Computed values

Crystal  Symmetry  System  Method  Remark  Result  lab value
Ga2Se5  No. 12  -  r2SCAN+D4  -  m_h* (harmonic average over directions) 0.744 mₑ  -
ordered CsTiTe1.5Se0.5  No. 1  -  r²SCAN  -  enthalpy of formation -1.21 eV atom⁻¹  -
Zr5Ti3N8  P2/m  neutral H interstitial, 32-atom cell, from the pure elements  r²SCAN  -  defect formation energy 1.59 eV  -
Pr2NBi  P4/nmm  (100) surface, 4.6 Å film  GGA-PBEsol  -  mean density of states in a window of roughly ±0.2 eV centred on E_F 3.495 states/eV per atom; degree of spin polarisation around E_F 99.96 %  -
L12 FeNi3  No. 221  In_{Ni}, 8.33% In  PBEsol+DMFT  -  long-time d-shell moment in the paramagnet (maximum over sites) 2.500 μ_B; max. d-shell μ_inst 2.716 μ_B  -
GaIrZr4  No. 124  V_{Zr}^0, 24-atom cell  r²SCAN  -  mean density of states in a window of roughly ±0.4 eV centred on E_F 1.057 states/eV per atom  -
Br4Te  No. 15  V_{Br}^0 (1-fold site), 30-atom cell, Te-rich  rVV10  doubtful: it relaxed to a cell whose proportions differ from the given one's by over 8%  defect formation energy 0.70 eV  -
ordered In0.25Ga0.75P0.25As0.75  No. 1  Sn_{Ga} (next to 3 As and 1 P), 1 in 12  HSE06  -  calculated widest gap in the density of states around E_F 0.693 eV; calculated energy of the lowest unoccupied state relative to the highest occupied state 0.000 eV  -
In2Te  -  (100) film, about 9 Å thick, with Au for the outermost In  r²SCAN  -  vacuum work function 4.93 eV  -
chalcopyrite As2CdSn  No. 122  O_{As}, 6.25% O  GGA-PBEsol  -  cell parameter a 6.070 Å; unit-cell edge length c 11.77 Å; doped-site bond distance d_avg, averaged over the 4 nearest neighbours 2.300 Å; per-atom volume change ΔV/V_0 -2.975 %  -
Cu4As  I4/m  (110) surface, 12.3 Å film  r²SCAN  -  mean NN distance 2.438 Å; distance between the top and bottom atomic planes of the slab 11.04 Å; shortest interatomic distance 2.335 Å  -
Co3Al4  R-3m  (0001) surface, 6.4 Å film  r²SCAN  -  vacuum work function 4.41 eV  -
(010)-oriented CoZr4 surface  No. 72  12.6 Å film  r²SCAN  -  mean density of states in a window of roughly ±0.2 eV centred on E_F 1.111 states/eV per atom  -
(001)-oriented CuO4W surface  No. 14  5.3 Å film  GGA-PBEsol  not the ground state  ionization potential (IP) 6.99 eV  -
CoPd  No. 51  -  r2SCAN-L  doubtful: it includes the strain energy of another functional's geometry  ΔE_mix vs. P63/mmc Co and P63/mmc Pd 61.23 meV/atom  -
(110)-oriented LiO surface  No. 62  7.9 Å film  HSE06  -  calculated band-gap energy 4.20 eV  bulk LiO (P63/mmc): optical gap = 3.0 eV (powder, 295 K, UV/Vis diffuse reflectance)